Simulation summary

## hexagonal phosphoric anhydride (R3c)
SCAN results
formation enthalpy: -2.11 eV/atom
experiment: formation enthalpy -713.2 kcal/mol (hexagonal (H form), 298 K)

## full-Heusler Ru₂TiSn
r2SCAN meta-GGA results
formation enthalpy: -0.65 eV/atom

## strontium metagermanate (SrGeO₃) (Pm-3m)
HSE06+D3 results
formation enthalpy: -2.44 eV/atom

## cementite-type Pd₃Si
revTPSS results
formation enthalpy: -0.65 eV/atom
experiment: formation enthalpy -252.3 kJ/mol

## CsTmCdTe₃ (Cmcm)
vdW-DF-cx results
formation enthalpy: -1.07 eV/atom

## niobium(III) nitride (NbN) (Fm-3m)
BLYP results
formation enthalpy: -0.85 eV/atom
experiment: NbN (phase not stated): formation enthalpy -59 kcal/mol, or -1.28 eV/atom (298 K)

## Sc5Si3 (P63/mcm)
HSEsol results
formation enthalpy: -0.86 eV/atom
experiment: formation enthalpy -719.1 kJ/mol (solute-solvent drop calorimetry at 1473 K)

## half-Heusler ZrCoSb (F-43m)
r²SCAN+rVV10 results
formation enthalpy: -0.78 eV/atom